DFT results

MgTe (F-43m) by HSE06 -> calculated min. direct gap 3.28 eV, calculated SOC-corrected band gap 2.99 eV, mass per unit volume 3.73 g cm⁻³, ΔE vs. competing phases -505 meV/atom; vs expt.: band gap = 3.5 eV (quoted in the Experimental column of Table 1); MgTe (phase not stated): density = 3.86 g/cm³
Ca2IP (R-3m, rhombohedral) by HSE06 -> calculated min. direct gap 2.74 eV